Mg2SnMoSe6 (space group R-3m) was studied in r2SCAN+rVV10, where its average volume per atom equals 25.2 Å^3/atom.
Within r2SCAN, TiW3Si2 (space group F222) is found to have an average volume per atom of 14.5 Å^3/atom.
CsCoO2 (space group Fdd2) was studied in r2SCAN+U, where its average volume per atom equals 17.9 Å^3/atom.
Within r2SCAN, Ga5C (space group C2/m) is found to have an average volume per atom of 18.7 Å^3/atom.
Within r2SCAN, FeInAsO (space group P4/nmm) is found to have an average volume per atom of 15.8 Å^3/atom.
CaZnSn2 (space group P21) was studied in r2SCAN, where its average volume per atom equals 26.6 Å^3/atom.
Within HSE06, Zr3MoN5 (space group P-1) is found to have an average volume per atom of 11.5 Å^3/atom.
Within r2SCAN+U, ZrTiVO6 (space group P2/c) is found to have an average volume per atom of 10.4 Å^3/atom.
Sr2MgAlN3 (space group P-1) was studied in r2SCAN, where its average volume per atom equals 15.5 Å^3/atom.
TaPd2Se4 (space group Pnma) was studied in r2SCAN+rVV10, where its average volume per atom equals 21.4 Å^3/atom.
Within r2SCAN, Rb4WS5 (space group P21/m) is found to have an average volume per atom of 35.6 Å^3/atom.
La2YRhO6 (space group Pmn21) was studied in r2SCAN, where its average volume per atom equals 13.8 Å^3/atom.
Within r2SCAN+rVV10, VNi3P3 (space group P21/m) is found to have an average volume per atom of 12.0 Å^3/atom.
Within r2SCAN, LuCo3Cr4O12 (space group Im-3) is found to have an average volume per atom of 9.6 Å^3/atom.
BiSbCl8 (space group Pnma) was studied in rev-vdW-DF2, where its average volume per atom equals 29.6 Å^3/atom.
AlHf3N5 (space group Pnma) was studied in r2SCAN, where its average volume per atom equals 12.4 Å^3/atom.
AlNb4O10 (space group P42/mnm) was studied in r2SCAN, where its average volume per atom equals 11.2 Å^3/atom.
Within r2SCAN+rVV10, Y2SnSe4 (space group Pmm2) is found to have an average volume per atom of 28.8 Å^3/atom.
Ti2NbO5 (space group P-1) was studied in r2SCAN+U, where its average volume per atom equals 11.0 Å^3/atom.
Within r2SCAN+rVV10, InMoO6 (space group P21/m) is found to have an average volume per atom of 14.7 Å^3/atom.
Cu4WSe5 (space group P-1) was studied in r2SCAN+rVV10, where its average volume per atom equals 20.9 Å^3/atom.
B20 MnGe was studied in r2SCAN, where its average volume per atom equals 14.3 Å^3/atom.
YRhOsS5 (space group C2/m) was studied in r2SCAN+rVV10, where its average volume per atom equals 17.0 Å^3/atom.
Within r2SCAN+rVV10, IrZn2Sb (space group P63/mmc) is found to have an average volume per atom of 19.6 Å^3/atom.
Ag2Be2SnS5 (space group P21) was studied in r2SCAN+rVV10, where its average volume per atom equals 19.4 Å^3/atom.
BeV2O6 (space group P43212) was studied in HSE06, where its average volume per atom equals 15.7 Å^3/atom.
Ni3Sn (space group P63/mmc) was studied in r2SCAN, where its average volume per atom equals 12.5 Å^3/atom. Measurements on it find a volume of 12.89 Å³/atom (diffraction).
Within r2SCAN+rVV10, ZrTaV2Se6 (space group R-3) is found to have an average volume per atom of 21.6 Å^3/atom.
Te2S5 (space group P212121) was studied in r2SCAN, where its average volume per atom equals 27.1 Å^3/atom.
Within r2SCAN+rVV10, RhO(CO2)2 (space group P63/mmc) is found to have an average volume per atom of 16.2 Å^3/atom.
Within r2SCAN+U, Tl2NiGeO5 (space group P-1) is found to have an average volume per atom of 14.3 Å^3/atom.
Within r2SCAN, BaAgZnO3 (space group C2/m) is found to have an average volume per atom of 15.0 Å^3/atom.